Calculated properties

(11-20)-oriented InTi2C MAX phase surface, 7.8 Å thick layer; GGA-PBE; D(E) averaged from about 0.2 eV below to about 0.2 eV above EF 0.837 states/eV per atom
ordered BiSbSe1.5Te1.5 (C2/m); MACE-MPA-0+D3(BJ) (machine-learned potential); mean atomic volume 30 A^3/atom
KCsGeF6 (P3m1); PET-MAD-S 1.6+D3(BJ) (machine-learned potential); bulk modulus K 18 GPa
ordered Hf0.5Ti0.5VO4 (C222); GGA-PBEsol; average distance d_avg from Hf to the 6 nearest atoms 2.049 Å
(11-20)-oriented ordered CaSe0.5Te0.5 surface (R-3m), 4.4 Å thick layer; PET-OMAD-S (machine-learned potential); E_surf 0.6 J/m^2
SiSe2 (C2/c), Cl substituting for Se, 1 in 24; DFT-LDA (remark: doubtful: it includes the strain energy of another functional's geometry); substitution energy 0.6 eV
Pt2Mo-type VNi2 (Immm); GGA-PBEsol; mean atomic volume 11 A^3/atom [experiment: volume = 11.57 Å³/atom (diffraction)]
(0 1 0)-oriented ordered Sr0.6Ca0.4O surface (C2/m), 7.0 Å thick layer; SevenNet-0+D3(BJ) (machine-learned potential); E_surf 1.3 J/m^2
SnO (Pmn2_1), nanosheet, 2L; SCAN; IP 5.5 eV [experiment: SnO (P4/nmm): ionisation energy = 4.65 eV (film, p-type, measured in air, photoelectron spectroscopy in air)]
(1 1 0)-oriented AuRb surface (Pm-3m), 11.9 Å thick layer; HSE06@PBE; IP 3.8 eV
Ga2AlSbAs2 (Imm2), Mg substituting for Ga (next to 4 As), 1 in 10; GGA-PBEsol; unit-cell edge length a 4.142 Å; b-axis lattice constant 4.126 Å; length of lattice vector c 17.51 Å; ⟨d⟩ from the doped site to its 4 NNs 2.591 Å; per-atom volume change ΔV/V0 0.841 %
LaOF (F-43m), (110) surface, 8.2 Å film; GGA-PBE; mean nearest-neighbour distance 2.357 Å; slab thickness between the outermost nuclei 6.627 Å; smallest interatomic separation 2.259 Å
(0 1 0)-oriented TiWO4 surface (Cmmm), 6.9 Å thick layer; optB88-vdW; electron work function 5.3 eV
HfZr2TiSi3Ge (Pm); GGA-PBE; D(E) averaged from about 0.4 eV below to about 0.4 eV above EF 0.353 states/eV per atom; mixing enthalpy with respect to Pm HfTi3Si3Ge and Pm HfZr3Si3Ge 16.02 meV per atom
As2S2Te (I4_1md); rev-vdW-DF2; computed bandgap 1.2 eV
ordered Hf0.5Zr1.5Ga (Fmm2); PET-OMAD-S (machine-learned potential); bulk modulus K 103 GPa
ordered Sn0.5Ge0.5F2 (C222_1); GGA-PBE; bulk modulus K 8 GPa
1T-SnSSe, nanosheet, 2L; PBE+D3(BJ) (remark: doubtful); IP 6.4 eV
(11-20)-oriented SnPbSSe surface (R3m), 6.3 Å thick layer; GGA-PBEsol; computed bandgap 0.3 eV
Gd8O8SeS3 (P-3m1); GGA-PBE; magnetization M 2.8 μB/atom
ordered In0.5Ga0.5S0.5Se0.5 (R3m); DFT-LDA; lowest optical phonon frequency at Γ (imaginary shown as negative) 23.93 1/cm
ordered Sn0.25Ge0.75S0.5Se0.5 (Pm), neutral Sn antisite on the Ge site (Sn_Ge) (site 4 of 4), 32-atom host supercell; rVV10; average outward breathing displacement of the defect's nearest neighbours 0.082 Å; greatest distance moved by any host atom 0.114 Å
(1 1 0)-oriented zinc-blende Si0.5Ge0.5 surface, H-terminated 4.0 Å slab; DFT-LDA; electron affinity (EA) 2.7 eV
VLiCs2O4 (Cmc2_1); GGA-PBE (remark: doubtful); reciprocal of the direction-averaged inverse hole effective mass 4.302 mₑ